Task: estimate the r²SCAN result for Ti$_{6}$C [#162].
Answer: theoretical density 4.487 g/cm^3, mean nearest-neighbour distance 2.104 Å, lattice parameter a 5.148 Å, length of lattice vector c 4.823 Å and average C-site bond length (6 nearest neighbors) 2.104 Å

Task: estimate the r²SCAN result for AgIn$_{5}$ [#123].
Answer: theoretical density 7.761 g/cm^3, mean nearest-neighbour distance 3.141 Å, lattice parameter a 3.268 Å, length of lattice vector c 13.66 Å and average In-site bond length (12 nearest neighbors) 3.286 Å

Q: What does HSE06 give for hexagonal ZrO [P-62m] (+1.8% shear strain between [0001] and [1-100]) (remark: without LO-TO splitting)?
A: The top zone-centre optical mode is 537 cm⁻¹.

Task: estimate the AM05 result for chalcopyrite MgSiP2 [I-42d] (+1% uniaxial strain along [110]).
Answer: volume per atom 21 Å³ per atom
In the lab, unstrained MgSiP2 (I-42d) shows a volume of 20.65 Å³/atom (diffraction).

Q: What does PBEsol give for La$_{2}$Ti$_{2}$GeO$_{9}$ [#12] (remark: doubtful)?
A: The harmonic average of the effective mass of holes over crystal directions is 3.621 m0.

Task: estimate the PBEsol result for LiCa$_{2}$PSe [#123] ((001)-plane biaxial strain: -3%).
Answer: lowest ω$_{opt}$(Γ) (< 0 if imaginary) -77.07 cm⁻¹

Q: What does HSE06 give for 15R-ZnS [R3m] (remark: doubtful: a label or description may not fit the structure that was computed)?
A: The theoretical electronic band gap is 3.4 eV.
Experimentally, ZnS (β, F-43m) has a band gap of 3.6 eV (0 K).

Task: estimate the r²SCAN result for L12 TiCo3 [Pm-3m] (-2.4% biaxial strain in the (111) plane) (remark: doubtful).
Answer: lowest ω$_{opt}$(Γ) (< 0 if imaginary) 191.0 cm⁻¹

Q: What does LDA give for HfTiPd [#129] (constrained to the HfTiCu lattice)?
A: The mean density of states in a window of roughly ±0.2 eV centred on E$_{F}$ is 0.855 states/eV per atom.

Task: estimate the PBEsol result for CaGe$_{4}$O$_{9}$ [#5].
Answer: enthalpy of formation -2.0 eV atom⁻¹

Q: What does HSE12 give for Li4Be4AsP3 [Imm2]?
A: The lowest ω$_{opt}$(Γ) (< 0 if imaginary) is 101.4 cm⁻¹.

Task: estimate the PBEsol result for CaCu$_{2}$P$_{2}$ [#164] (remark: without LO-TO splitting).
Answer: top zone-centre optical mode 327 cm⁻¹

Q: What does PBEsol give for AgCuHgGeSe$_{4}$ [#82] ((100)-plane biaxial strain: -0.5%)?
A: The strain energy per atom is 0.192 meV atom⁻¹ and the mean in-plane stress (negative in compression) is -0.260 GPa.

Task: estimate the PBEsol result for CsRbK$_{2}$Cl$_{4}$ [#10].
Answer: low-frequency dielectric constant 6

Q: What does PBEsol give for MgCN$_{2}$ [#194] ([1$\bar{1}$00]–[0001] shear strain: +4.5%) (remark: without LO-TO splitting)?
A: The top zone-centre optical mode is 2254 cm⁻¹.

Task: estimate the PBEsol result for TiNiSi4 [P4/mmm].
Answer: incompressibility 149 GPa

Task: estimate the HSE06 result for VNbMoP$_{3}$ [#146].
Answer: volume per atom 14 Å³ per atom

Task: estimate the r2SCAN+D3(BJ)-ATM result for Cs$_{2}$NaInH$_{6}$ [#225] (at p = 3 GPa).
Answer: lowest ω$_{opt}$(Γ) (< 0 if imaginary) 88.29 cm⁻¹, average electronic part of the relative permittivity 3.825, long-wavelength refractive index n$_{∞}$ averaged over polarisation directions 1.956 and linear birefringence (e-ray index minus o-ray index) 0.000

Task: estimate the SevenNet-l3i5 (machine-learned potential) result for AuCuGa$_{2}$Se$_{4}$ [#82].
Answer: enthalpy of formation -0.4 eV atom⁻¹

Q: What does MS1 give for CsNaHgSe$_{2}$ [#119]?
A: The volume per atom is 32 Å³ per atom.

Q: What does PBEsol give for NbAsP [#12] ([001]–[010] shear strain: +2.4%) (remark: without LO-TO splitting)?
A: The top zone-centre optical mode is 376 cm⁻¹.

Q: What does LDA give for Ga4NP2As [Pm] (remark: doubtful: it includes the strain energy of another functional's geometry)?
A: The enthalpy of formation is -0.3 eV atom⁻¹.

Q: What does HSE06+BSE give for BaSiP$_{2}$O$_{8}$ [#12] (ε_[010] = -1%, uniaxial)?
A: The BSE refractive index at 589 nm is 1.728.

Q: What does PBEsol give for GeSiO$_{3}$ [#148]?
A: The volume per atom is 12 Å³ per atom.